PBEsol gives BeCd₃Se₄ in No. 160 a single-crystal elastic constant C13 of 40.89 GPa, a single-crystal elastic constant C33 of 107.9 GPa, a single-crystal elastic constant C44 of 15.39 GPa, a polycrystalline Poisson's ratio ν (Hill average) of 0.361, a longitudinal wave velocity of the polycrystalline aggregate of 3.767 km/s and a polycrystalline transverse sound velocity of 1.759 km/s. PBEsol predicts that barium titanium trisulfide in No. 156 has a single-crystal elastic constant C13 of 48.16 GPa, a single-crystal elastic constant C33 of 89.70 GPa, a single-crystal elastic constant C44 of 35.24 GPa, a polycrystalline Poisson's ratio ν (Hill average) of 0.341, a longitudinal wave velocity of the polycrystalline aggregate of 4.893 km/s and a polycrystalline transverse sound velocity of 2.402 km/s. r²SCAN gives WMoN2 in P-6m2 a single-crystal elastic constant C13 of 254.4 GPa, a single-crystal elastic constant C33 of 687.6 GPa, a single-crystal elastic constant C44 of 110.8 GPa, a polycrystalline Poisson's ratio ν (Hill average) of 0.307, a longitudinal wave velocity of the polycrystalline aggregate of 6.898 km/s and a polycrystalline transverse sound velocity of 3.642 km/s. When MoC (phase not stated) is measured, the Poisson's ratio is 0.2038 (298 K, sample density 7.60 g/cm3, not fully dense). r²SCAN gives gamma-molybdenum monocarbide a single-crystal elastic constant C13 of 165.7 GPa, a single-crystal elastic constant C33 of 889.3 GPa, a single-crystal elastic constant C44 of 262.0 GPa, a polycrystalline Poisson's ratio ν (Hill average) of 0.220, a longitudinal wave velocity of the polycrystalline aggregate of 8.973 km/s and a polycrystalline transverse sound velocity of 5.374 km/s. HSE06 predicts that HgAt₂ in No. 122 has a single-crystal elastic constant C13 of 5.07 GPa, a single-crystal elastic constant C33 of 10.67 GPa, a single-crystal elastic constant C44 of 5.59 GPa, a polycrystalline Poisson's ratio ν (Hill average) of 0.227, a longitudinal wave velocity of the polycrystalline aggregate of 1.130 km/s and a polycrystalline transverse sound velocity of 0.672 km/s. PBEsol predicts that Al₂PtRu₂IrMn₂ in No. 115 (on the lattice of Mn2IrCo2PtAl2) has a single-crystal elastic constant C13 of 246.5 GPa, a single-crystal elastic constant C33 of 407.0 GPa, a single-crystal elastic constant C44 of 182.7 GPa, a maximum spin magnetic moment on a single atom of 3.072 μB, a polycrystalline Poisson's ratio ν (Hill average) of 0.309 and a longitudinal wave velocity of the polycrystalline aggregate of 6.196 km/s. PBEsol gives Lu₂GeSe in No. 166 a single-crystal elastic constant C13 of 50.74 GPa, a single-crystal elastic constant C33 of 125.2 GPa, a single-crystal elastic constant C44 of 67.00 GPa, a polycrystalline Poisson's ratio ν (Hill average) of 0.238, a longitudinal wave velocity of the polycrystalline aggregate of 3.838 km/s and a polycrystalline transverse sound velocity of 2.249 km/s. r²SCAN gives LaKTe₄ in No. 125 a single-crystal elastic constant C13 of 10.96 GPa, a single-crystal elastic constant C33 of 32.11 GPa, a single-crystal elastic constant C44 of 11.16 GPa, a polycrystalline Poisson's ratio ν (Hill average) of 0.245, a longitudinal wave velocity of the polycrystalline aggregate of 2.990 km/s and a polycrystalline transverse sound velocity of 1.739 km/s. PBEsol predicts that V5MnCo4 in P4/mmm has a single-crystal elastic constant C13 of 195.4 GPa, a single-crystal elastic constant C33 of 307.1 GPa, a single-crystal elastic constant C44 of 96.85 GPa, a maximum spin magnetic moment on a single atom of 1.218 μB, a polycrystalline Poisson's ratio ν (Hill average) of 0.344 and a longitudinal wave velocity of the polycrystalline aggregate of 6.615 km/s. LDA predicts that 1T-niobium(IV) selenide in No. 164 has a single-crystal elastic constant C13 of 22.15 GPa, a single-crystal elastic constant C33 of 67.55 GPa, a single-crystal elastic constant C44 of 25.59 GPa and a polycrystalline Poisson's ratio ν (Hill average) of 0.218. HSE06 gives HfAg₂MgSe₄ in No. 82 a single-crystal elastic constant C13 of 41.32 GPa, a single-crystal elastic constant C33 of 56.60 GPa, a single-crystal elastic constant C44 of 14.46 GPa, a polycrystalline Poisson's ratio ν (Hill average) of 0.386, a longitudinal wave velocity of the polycrystalline aggregate of 3.330 km/s and a polycrystalline transverse sound velocity of 1.435 km/s. PBEsol predicts that IrLiS₂ in No. 164 has a single-crystal elastic constant C13 of 38.78 GPa, a single-crystal elastic constant C33 of 89.05 GPa, a single-crystal elastic constant C44 of 31.67 GPa, a polycrystalline Poisson's ratio ν (Hill average) of 0.261, a longitudinal wave velocity of the polycrystalline aggregate of 4.481 km/s and a polycrystalline transverse sound velocity of 2.548 km/s. HSE06 gives ZrCdN₂ in No. 156 a single-crystal elastic constant C13 of 92.50 GPa, a single-crystal elastic constant C33 of 343.1 GPa, a single-crystal elastic constant C44 of 30.09 GPa, a polycrystalline Poisson's ratio ν (Hill average) of 0.336, a longitudinal wave velocity of the polycrystalline aggregate of 6.169 km/s and a polycrystalline transverse sound velocity of 3.065 km/s. PBEsol predicts that Co6PdGe4 in P3m1 has a single-crystal elastic constant C13 of 129.9 GPa, a single-crystal elastic constant C33 of 196.1 GPa, a single-crystal elastic constant C44 of 42.23 GPa, a maximum spin magnetic moment on a single atom of 1.317 μB, a polycrystalline Poisson's ratio ν (Hill average) of 0.380 and a longitudinal wave velocity of the polycrystalline aggregate of 5.136 km/s. PBEsol predicts that AlZn₂Nb in No. 123 has a single-crystal elastic constant C13 of 86.92 GPa, a single-crystal elastic constant C33 of 236.5 GPa, a single-crystal elastic constant C44 of 103.9 GPa, a polycrystalline Poisson's ratio ν (Hill average) of 0.230, a longitudinal wave velocity of the polycrystalline aggregate of 6.085 km/s and a polycrystalline transverse sound velocity of 3.602 km/s. Experiment gives ZnTe (F-43m) a Poisson's ratio of 0.3 (isotropic average of measured elastic constants). rev-vdW-DF2 predicts that ZnTe in R-3m has a single-crystal elastic constant C13 of 8.33 GPa, a single-crystal elastic constant C33 of 26.82 GPa, a single-crystal elastic constant C44 of 8.01 GPa and a polycrystalline Poisson's ratio ν (Hill average) of 0.250. r²SCAN gives Mg₃S₂Te in No. 186 a single-crystal elastic constant C13 of 35.23 GPa, a single-crystal elastic constant C33 of 75.85 GPa, a single-crystal elastic constant C44 of 15.51 GPa, a polycrystalline Poisson's ratio ν (Hill average) of 0.342, a longitudinal wave velocity of the polycrystalline aggregate of 5.099 km/s and a polycrystalline transverse sound velocity of 2.499 km/s. PBEsol predicts that CoRu₃MoTi₃ in No. 99 has a single-crystal elastic constant C13 of 197.4 GPa, a single-crystal elastic constant C33 of 332.0 GPa, a single-crystal elastic constant C44 of 97.28 GPa, a maximum spin magnetic moment on a single atom of 1.272 μB, a polycrystalline Poisson's ratio ν (Hill average) of 0.325 and a longitudinal wave velocity of the polycrystalline aggregate of 6.269 km/s. LDA predicts that MoCrV₂ in No. 123 has a single-crystal elastic constant C13 of 164.2 GPa, a single-crystal elastic constant C33 of 434.8 GPa, a single-crystal elastic constant C44 of 52.78 GPa, a polycrystalline Poisson's ratio ν (Hill average) of 0.361, a longitudinal wave velocity of the polycrystalline aggregate of 6.641 km/s and a polycrystalline transverse sound velocity of 3.098 km/s. PBEsol gives Li4CdN2 in C2/m (remark: doubtful: it relaxed to a cell whose proportions differ from the given one's by over 8%) a single-crystal elastic constant C13 of 27.74 GPa, a single-crystal elastic constant C33 of 220.1 GPa, a single-crystal elastic constant C44 of 32.35 GPa, a median photon energy hν for optical transitions of 3.595 eV, a polycrystalline Poisson's ratio ν (Hill average) of 0.239 and a longitudinal wave velocity of the polycrystalline aggregate of 5.817 km/s. r²SCAN predicts that ZnCd₃S₂Te₂ in No. 156 has a single-crystal elastic constant C13 of 34.46 GPa, a single-crystal elastic constant C33 of 92.28 GPa, a single-crystal elastic constant C44 of 13.31 GPa, a polycrystalline Poisson's ratio ν (Hill average) of 0.349, a longitudinal wave velocity of the polycrystalline aggregate of 3.748 km/s and a polycrystalline transverse sound velocity of 1.805 km/s. PBEsol gives RuCr₂ in No. 164 (remark: doubtful) a single-crystal elastic constant C13 of 157.5 GPa, a single-crystal elastic constant C33 of 437.9 GPa, a single-crystal elastic constant C44 of 98.50 GPa, a maximum spin magnetic moment on a single atom of 1.090 μB, a polycrystalline Poisson's ratio ν (Hill average) of 0.331 and a longitudinal wave velocity of the polycrystalline aggregate of 6.218 km/s. r²SCAN gives Ag3TaS3Te in R3m a single-crystal elastic constant C13 of 17.92 GPa, a single-crystal elastic constant C33 of 26.96 GPa, a single-crystal elastic constant C44 of 15.31 GPa, a polycrystalline Poisson's ratio ν (Hill average) of 0.290, a longitudinal wave velocity of the polycrystalline aggregate of 2.708 km/s and a polycrystalline transverse sound velocity of 1.472 km/s. PBEsol gives Sr₂PI in No. 166 a single-crystal elastic constant C13 of 19.10 GPa, a single-crystal elastic constant C33 of 47.60 GPa, a single-crystal elastic constant C44 of 19.30 GPa, a polycrystalline Poisson's ratio ν (Hill average) of 0.245, a longitudinal wave velocity of the polycrystalline aggregate of 3.731 km/s and a polycrystalline transverse sound velocity of 2.169 km/s. PBEsol predicts that Au₂Ta in No. 191 has a single-crystal elastic constant C13 of 110.6 GPa, a single-crystal elastic constant C33 of 424.6 GPa, a single-crystal elastic constant C44 of 38.55 GPa, a polycrystalline Poisson's ratio ν (Hill average) of 0.356, a longitudinal wave velocity of the polycrystalline aggregate of 4.057 km/s and a polycrystalline transverse sound velocity of 1.920 km/s. PBEsol gives PdCoTi₂ in No. 123 a single-crystal elastic constant C13 of 162.2 GPa, a single-crystal elastic constant C33 of 264.0 GPa, a single-crystal elastic constant C44 of 48.42 GPa, a polycrystalline Poisson's ratio ν (Hill average) of 0.384, a longitudinal wave velocity of the polycrystalline aggregate of 5.574 km/s and a polycrystalline transverse sound velocity of 2.420 km/s. r²SCAN predicts that Be2CuAlTe4 in I-42m has a single-crystal elastic constant C13 of 43.19 GPa, a single-crystal elastic constant C33 of 91.42 GPa, a single-crystal elastic constant C44 of 43.29 GPa, a polycrystalline Poisson's ratio ν (Hill average) of 0.258, a longitudinal wave velocity of the polycrystalline aggregate of 4.472 km/s and a polycrystalline transverse sound velocity of 2.555 km/s. PBEsol gives Hf3RhMn2Al3 in P-62m a single-crystal elastic constant C13 of 117.0 GPa, a single-crystal elastic constant C33 of 130.8 GPa, a single-crystal elastic constant C44 of 85.29 GPa, a maximum spin magnetic moment on a single atom of 1.544 μB, a polycrystalline Poisson's ratio ν (Hill average) of 0.338 and a longitudinal wave velocity of the polycrystalline aggregate of 4.464 km/s. r²SCAN predicts that Fe₂WCSn in No. 123 (on the lattice of Fe2CrCSn) has a single-crystal elastic constant C13 of 120.6 GPa, a single-crystal elastic constant C33 of 606.4 GPa, a single-crystal elastic constant C44 of 91.34 GPa, a maximum spin magnetic moment on a single atom of 2.086 μB, a polycrystalline Poisson's ratio ν (Hill average) of 0.290 and a longitudinal wave velocity of the polycrystalline aggregate of 6.050 km/s. PBEsol gives Sn₂PtCo₂Pd in No. 156 a single-crystal elastic constant C13 of 105.2 GPa, a single-crystal elastic constant C33 of 251.1 GPa, a single-crystal elastic constant C44 of 30.44 GPa, a maximum spin magnetic moment on a single atom of 1.109 μB, a polycrystalline Poisson's ratio ν (Hill average) of 0.408 and a longitudinal wave velocity of the polycrystalline aggregate of 4.170 km/s. r²SCAN predicts that K5AgO2Te in P4/mmm has a single-crystal elastic constant C13 of 15.42 GPa, a single-crystal elastic constant C33 of 53.18 GPa, a single-crystal elastic constant C44 of 7.59 GPa, a polycrystalline Poisson's ratio ν (Hill average) of 0.300, a longitudinal wave velocity of the polycrystalline aggregate of 3.715 km/s and a polycrystalline transverse sound velocity of 1.986 km/s. r²SCAN predicts that Hf2ReMn3 in R-3m has a single-crystal elastic constant C13 of 117.5 GPa, a single-crystal elastic constant C33 of 326.6 GPa, a single-crystal elastic constant C44 of 77.28 GPa, a maximum spin magnetic moment on a single atom of 2.155 μB, a polycrystalline Poisson's ratio ν (Hill average) of 0.280 and a longitudinal wave velocity of the polycrystalline aggregate of 4.828 km/s.